DFT results

vdW-DF2 gives a 2D slab of rhombohedral tantalum(IV) selenide (TaSe2) [R-3m, #166] (4L) a calculated Eg of 0.00 eV. Measurements on bulk TaSe2 (P63/mmc) find a band gap of 0 eV (a metal, no gap). HISS gives a 2D slab of monoclinic SnVS4 [P2/c, #13] (1 ML) a calculated Eg of 1.26 eV. HSE12 gives rhombohedral Ti4C3Bi [R-3m, #166] a calculated Eg of 0.00 eV. DFT-r2SCAN gives rhombohedral TaTiCN(11-20) surface [R3m, #160] (slab thickness = 7.7 Å) a calculated Eg of 0.00 eV. DFT-HSE06 gives tetragonal AlNbC(110) surface [P4/nmm, #129] (slab thickness = 6.6 Å) a calculated Eg of 0.00 eV. DFT-r2SCAN gives tetragonal GaMgSrGe2(100) surface [I-4m2, #119] (slab thickness = 6.5 Å) a calculated Eg of 0.00 eV. optB88-vdW gives orthorhombic RhIr2Fe(110) surface [Pmm2, #25] (slab thickness = 8.7 Å) (remark: not the ground state) a calculated Eg of 0.00 eV. DFT-HSE06 gives triclinic MoOI4 [P1, #1] a calculated Eg of 0.00 eV. DFT-HSE06 predicts that orthorhombic RuTa [Cmmm, #65] has a calculated Eg of 0.00 eV. DFT-HSE06 gives tetragonal Mg3Sr4(110) surface [I4/mmm, #139] (slab thickness = 8.6 Å) a calculated Eg of 0.00 eV. HSE12s gives orthorhombic Pd3CoZr2Ge3 [Amm2, #38] a calculated Eg of 0.00 eV. DFT-HSE06 predicts that tetragonal Al5Co4Nb(110) surface [P4/mmm, #123] (slab thickness = 8.0 Å) has a calculated Eg of 0.00 eV.